Calculated properties

| compound | space group | case | functional | remark | result | experiment |
|---|---|---|---|---|---|---|
| Pb3GeS3Se | R3m | - | DFT-HSE06 | - | volume per atom 25.6 Å^3/atom | - |
| TlSe3Cl | R3m | - | DFT-r2SCAN | doubtful: two programs disagree under PBEsol | calculated density 4.878 g/cc | - |
| K2LiSb | R3m | - | optB88-vdW | - | C13 6.20 GPa; C33 15.53 GPa; C44 9.07 GPa; Hill-averaged Poisson ratio 0.236; polycrystalline longitudinal sound velocity 3.105 km/s; vt (polycrystal) 1.825 km/s | - |
| Pb3CdTe2S2 | Pmmm | - | DFT-r2SCAN | doubtful | hole effective mass mh* harmonically averaged over directions 0.087 m₀ | - |
| InGa3As3N | Pm | +3.6% uniaxial strain along [001] | DFT-PBEsol | - | volume per atom 20.9 Å^3/atom | - |
| Zr2PtRuSi2 | Pmn21 | - | DFT-r2SCAN | - | near-Fermi-level density of states (DOS, window half-width ≈ 0.4 eV) 0.532 states/eV per atom; G_Hill 106.4 GPa; VRH Young's modulus 270.7 GPa; Hill-averaged Poisson ratio 0.272; polycrystalline longitudinal sound velocity 6.096 km/s; vt (polycrystal) 3.413 km/s | - |
| COS | R3m | at 1.5 GPa | DFT (LDA) | without LO-TO splitting | ω_max(Γ) 2031 cm^-1 | COS (R3m): highest zone-centre phonon = 2004 cm⁻¹ (film, 65 K, infrared transmission at normal incidence) |
| CsAgSe | P63/mmc | - | r2SCAN+D3(BJ) | doubtful: it includes the strain energy of another functional's geometry | E_f -0.81 eV per atom | - |
| V2GaC | P63/mmc | uniaxial [11-20] strain of +2.4% | PET-OMat-S (machine-learned potential) | - | total energy per atom referenced to zero strain 5.283 meV per atom; uniaxial stress σ (positive in tension) 5.709 GPa | - |
| GaAlPSb | Pmm2 | - | DFT-PBEsol | - | G_Hill 37.14 GPa; VRH Young's modulus 93.83 GPa; Hill-averaged Poisson ratio 0.263; Vickers hardness HV from an empirical formula 5.608 GPa; polycrystalline longitudinal sound velocity 5.211 km/s | - |
| Ca2AuCu | Fm-3m | - | DFT-HSE06 | - | volume per atom 23.9 Å^3/atom | - |
| CdZnHg2STe3 | Amm2 | - | evGW0@r2SCAN | - | calculated energy gap 0.62 eV | - |